Simulation summary

[DFT-HSE06] InAl2F9 (P321): computed min. direct gap = 8.00 eV, computed SOC-corrected band gap = 7.84 eV
[DFT-HSE06] O8SmTlW2 (C2/c) (remark: 4f levels left out): computed min. direct gap = 4.41 eV, computed SOC-corrected band gap = 4.24 eV
[r2SCAN+U] tetragonal spinel Cu2GeO4: computed min. direct gap = 2.36 eV, computed SOC-corrected band gap = 2.35 eV
[DFT-HSE06] CdZnInOF5 (Pc): computed min. direct gap = 3.79 eV
[DFT-HSE06] CuSbSe (Pnma): computed min. direct gap = 0.60 eV
[DFT-HSE06] S2Si (I41/a): computed min. direct gap = 4.38 eV, calculated density = 1.69 g cm⁻³, decomposition energy ΔE_d (compound minus competing phases) = -440 meV per atom [measured: S2Si (orthorhombic, Ibam): density = 2.02 g/cm³]
[r2SCANh] HI2K (R-3m): computed min. direct gap = 4.95 eV, computed SOC-corrected band gap = 4.76 eV, calculated density = 2.66 g cm⁻³, decomposition energy ΔE_d (compound minus competing phases) = 45 meV per atom
[DFT-HSE06] Cu2CdSiTeSe3 (Cm): computed min. direct gap = 1.40 eV, calculated density = 5.46 g cm⁻³, decomposition energy ΔE_d (compound minus competing phases) = 13 meV per atom
[DFT-HSE06] Cd2Si3Se7S (Cm): computed min. direct gap = 3.28 eV
[DFT-r2SCAN] AsO5Ta (C2): computed min. direct gap = 4.08 eV
[DFT-HSE06] CsNbO6W (Cc): computed min. direct gap = 4.65 eV, computed SOC-corrected band gap = 4.35 eV [measured: CsNbO6W (alloy, Fd-3m): band gap = 3.5 eV (diffuse reflectance)]
[DFT-HSE06] Lu2O2(O2) (Fmmm): computed min. direct gap = 4.96 eV